Calculated properties

When C$_{19}$H$_{12}$BrN (P$\bar{1}$) is calculated with r2SCAN with spin–orbit coupling, the spin splitting ΔE$_{VB}$ is 0.00 meV, the valence-band spin-splitting strength α$_v$ is 0.00 eV Å, the spin-splitting energy ΔE (CB) is 0.00 meV and the linear spin-splitting coefficient of the conduction band is 0.00 eV Å.

We ran r2SCAN+rVV10 on C$_{36}$H$_{16}$F$_{10}$O$_2$ (P$\bar{1}$) and found that its number of 2p electrons per fluorine atom in filled states is 5.1 and its centroid of the occupied F 2p PDOS (E$_{VBM}$ = 0) is -6.37 eV.

We ran r2SCAN on Bi$_2$Pt$_7$PdP$_2$ (I4/mmm) and found that its 4d-projected local density of states at the Fermi level per eV per palladium atom is 0.90, its 5d-projected local density of states at the Fermi level per eV per platinum atom is 0.41, its 6s-projected local density of states at the Fermi level per eV per bismuth atom is 0.050, its 6p-projected local density of states at the Fermi level per eV per bismuth atom is 0.42 and its 3p-projected local density of states at the Fermi level per eV per phosphorus atom is 0.36.

When ZnBiKTe$_3$ (P2$_1$/m) is calculated with r2SCAN+rVV10, the E$_{hull}$ is 29 meV atom⁻¹, the cohesive energy per atom is 2.75 eV per atom, the theoretical density is 5.53 g/cc and the formation energy per atom including spin-orbit coupling is -0.591 eV per atom.

We ran HSE06 on FeCaAs$_2$O$_7$ (P2$_1$/c) and found that its largest sphere-integrated Fe moment magnitude is 3.39 μ_B.

We ran r2SCAN on AlLaO$_3$ (P$\bar{1}$) and found that its number of 5d electrons per lanthanum atom in filled states is 1.1, its centroid of the occupied La 5d PDOS (E$_{VBM}$ = 0) is -2.01 eV, its number of 4f electrons per lanthanum atom in filled states is 0.2, its centroid of the occupied La 4f PDOS (E$_{VBM}$ = 0) is -1.11 eV, its number of 3p electrons per aluminum atom in filled states is 0.6 and its centroid of the occupied Al 3p PDOS (E$_{VBM}$ = 0) is -2.73 eV.

When ordered SiTe$_{1.5}$S$_{0.5}$ (Cm) is calculated with r2SCAN+rVV10 shifted to the HSE06 gap, the index of refraction at 589 nm almost perpendicular to the ab-plane is 2.56, the 589 nm refractive index along an indicatrix axis inclined at 9° to a is 2.94 and the refractive index along the b axis at 589 nm is 3.12.

When BaMg2AgIn (I4mm) is calculated with r2SCAN, the nearest-neighbour Ag–In distance is 2.87 Å, the nearest-neighbour Mg–Ag distance is 2.88 Å and the nearest-neighbour Ba–In distance is 3.66 Å.

When AmCuTlSe$_3$ (Cmcm) is calculated with r2SCAN+rVV10, the nearest-neighbour Cu–Se distance is 2.40 Å, the nearest-neighbour Am–Se distance is 2.83 Å and the nearest-neighbour Tl–Se distance is 3.27 Å.

We ran r2SCAN+rVV10 on Sn$_2$UNaS$_6$ (R3) and found that its effective valence band density of states (300 K) is 1.6e+20 cm⁻³, its splitting between the top valence band and the next same-spin band is 0.39 eV and its magnitude of the VBM offset between spin channels is 0.06 eV.

We ran r2SCAN on Y2Cu3 (Cmcm) and found that its E$_{form}$ is -0.2 eV per atom.

We ran r2SCAN on Al$_3$ZnCo$_2$ (P4/mmm) and found that its imaginary part of the dielectric constant due to interband transitions at 0.5 eV is 50, its imaginary part of the dielectric constant due to interband transitions at 0.75 eV is 35, its imaginary part of the dielectric constant due to interband transitions at 1 eV is 41, its imaginary part of the dielectric constant due to interband transitions at 1.25 eV is 41, its imaginary part of the dielectric constant due to interband transitions at 1.5 eV is 32 and its imaginary part of the dielectric constant due to interband transitions at 2 eV is 21.

We ran r2SCAN+rVV10 on GeI$_2$ (P6$_3$mc) and found that its calculated smallest direct gap is 2.22 eV and its calculated band gap in the presence of spin-orbit coupling is 2.05 eV. When GeI2 (P-3m1) is measured, the band gap is 2.59 eV (optical measurement).

When TaAl (P21/m) is calculated with r2SCAN, the DOS(E$_F$) is 0.46 per eV per atom.

When Tl$_3$NaCl$_6$ (P2$_1$/c) is calculated with r2SCAN with spin–orbit coupling, the bandgap (r2SCAN, SOC included) is 2.11 eV.

When GaPdMg$_2$ (P6$_3$/mmc) is calculated with r2SCAN, the bulk modulus B is 80 GPa.